DFT (PBEsol) gives SnAuMgAg (F-43m) (at 1.5 GPa) a unit cell dimension a of 6.681 Å, a theoretical density of 9.977 g/cm^3, a ⟨d_NN⟩ of 2.893 Å, a shortest Sn–neighbor distance in the first coordination shell of 2.893 Å, a maximum first-shell bond length around tin of 2.893 Å and a ΔV/V_0 of -1.663 %.
DFT (r2SCAN) predicts that TiWAl6 (P4/mmm) has a unit cell dimension a of 3.798 Å, a unit-cell edge length c of 8.393 Å, a theoretical density of 5.398 g/cm^3 and a ⟨d_NN⟩ of 2.686 Å.
DFT (PBEsol) predicts that Co2Mn2ZrCa (Imm2) has a unit cell dimension a of 4.980 Å, a b-axis length of 5.059 Å, a unit-cell edge length c of 6.840 Å, a theoretical density of 6.921 g/cm^3, a ⟨d_NN⟩ of 2.578 Å and a shortest Zr–neighbor distance in the first coordination shell of 2.822 Å.
PBE+D3(BJ) predicts that TiSn2S2Se4 (P3m1) (+2% uniaxial strain along [11-20]) has a unit cell dimension a of 3.682 Å, a unit-cell edge length c of 17.60 Å, a theoretical density of 5.285 g/cm^3, a ⟨d_NN⟩ of 2.612 Å, a shortest S–neighbor distance in the first coordination shell of 2.575 Å and a maximum first-shell bond length around sulfur of 2.603 Å.
DFT (PBEsol) predicts that Zr3Pb2CaO9 (Amm2) (-2% uniaxial strain along [010]) has a unit cell dimension a of 12.36 Å, a b-axis length of 5.702 Å, a unit-cell edge length c of 6.055 Å, a theoretical density of 6.788 g/cm^3, a ⟨d_NN⟩ of 2.080 Å and a shortest Pb–neighbor distance in the first coordination shell of 2.344 Å.
When unstrained BaTiO3 (P4mm) is measured, the density is 5.9 g/cm³. When unstrained BaTiO3 (R3m) is measured, a = 5.655, c = 6.955 Å (diffraction). DFT (PBE) predicts that rhombohedral barium titanate (+1% uniaxial strain along [0001]) has a unit cell dimension a of 5.744 Å, a unit-cell edge length c of 7.168 Å, a theoretical density of 5.672 g/cm^3, a ⟨d_NN⟩ of 2.055 Å, a shortest Ba–neighbor distance in the first coordination shell of 2.808 Å and a maximum first-shell bond length around barium of 3.014 Å.
In the lab, TiSi2 (Cmcm) shows a = 3.55, b = 13.49, c = 3.55 Å (film, X-ray diffraction, on the paper's own axes). In the lab, unstrained TiSi2 (C49, Cmcm) shows a density of 3.85 g/cm³ (X-ray). DFT (PBE) gives C49 titanium disilicide (-1% uniaxial strain along [010]) a unit cell dimension a of 3.558 Å, a b-axis length of 13.44 Å, a unit-cell edge length c of 3.586 Å, a theoretical density of 4.028 g/cm^3, a ⟨d_NN⟩ of 2.508 Å and a shortest Ti–neighbor distance in the first coordination shell of 2.591 Å.
DFT (PBE) predicts that Tm3Ni8Si4 (P63mc) has a unit cell dimension a of 8.372 Å and a unit-cell edge length c of 6.924 Å.